Computed values

trigonal GaAl2N3 (P-3m1), +2% [11-20] uniaxial strain | HSE | theoretical minimum direct band gap: 5.451 eV; vs experiment: GaAl2N3 (alloy, P63mc): band gap = 4.87 eV (film, optical transmittance and reflectance)
tetragonal WMo2Co2 (I4mm) | SevenNet-l3i5 (machine-learned potential) | V/N: 13.9 A^3/atom
cubic Pt6ZnSb (Fm-3m) | r2SCAN+SOC | V/N: 15.6 A^3/atom
tetragonal TlInSeCl6 (I-4) | evGW@r2SCAN | theoretical minimum direct band gap: 4.648 eV
tetragonal La2Ga2AlAs5 (I-4m2), fixed In2Ga2AlAs5 cell | HISS | theoretical minimum direct band gap: 0.999 eV
β-gallium(II) sulfide, -2.25% strain along the [0001] axis, no transverse cell relaxation | r2SCAN50 | theoretical minimum direct band gap: 5.127 eV; vs experiment: unstrained GaS (P63/mmc): smallest direct gap = 2.92 eV (modulated reflectance at room temperature)
hexagonal TaV2N3 (P63mc) | r²SCAN | density of states within about 0.4 eV of the Fermi energy: 0.522 states/eV per atom
trigonal lithium hexafluorotitanate (Li2TiF6) (P-31m), fixed Li2HfF6 cell | DD-PBE0 | theoretical band gap: 9.32 eV